Compound	Symmetry	Method	Result	measured
ScCu2InO4	P-3m1	MACE-MPA-0 (machine-learned potential)	shear modulus (VRH average) 36.15 GPa; modulus of elasticity (Hill average) 98.80 GPa; elastic stiffness coefficient c11 175.5 GPa; elastic stiffness coefficient c12 71.13 GPa; elastic stiffness coefficient c13 86.01 GPa; elastic stiffness coefficient c33 316.1 GPa	-
In2GaAl2N5	R3m	PET-OMat-S (machine-learned potential)	shear modulus (VRH average) 82.87 GPa; modulus of elasticity (Hill average) 210.0 GPa; elastic stiffness coefficient c11 272.2 GPa; elastic stiffness coefficient c12 86.87 GPa; elastic stiffness coefficient c13 74.77 GPa; elastic stiffness coefficient c33 340.3 GPa	-
Ga7AlN2As6	R3m, rhombohedral	MACE-MPA-0 (machine-learned potential)	shear modulus (VRH average) 26.02 GPa; modulus of elasticity (Hill average) 69.65 GPa; elastic stiffness coefficient c11 97.31 GPa; elastic stiffness coefficient c12 60.77 GPa; elastic stiffness coefficient c13 46.06 GPa; elastic stiffness coefficient c33 150.1 GPa	-
rock-salt CdS	Fm-3m	DFT-LDA	shear modulus (VRH average) 39.47 GPa; modulus of elasticity (Hill average) 102.7 GPa; Hill-averaged Poisson ratio 0.300; speed of sound (longitudinal, polycrystalline) 4.742 km s⁻¹; shear sound speed (polycrystalline) 2.533 km s⁻¹; Debye characteristic temperature from elastic data 313.0 K	CdS (P63mc): shear modulus = 15 GPa, Young's modulus = 42 GPa, Poisson's ratio = 0.364 (isotropic average of measured elastic constants), longitudinal speed of sound = 4.25 km/s (single crystal, low temperature, resonant Brillouin scattering); CdS (hexagonal, point group 6mm, P63mc): transverse speed of sound = 1800 m/s (single crystal, shear mode); CdS (wurtzite, P63mc): Debye temperature = 215 K (calorimetric, low-temperature limit)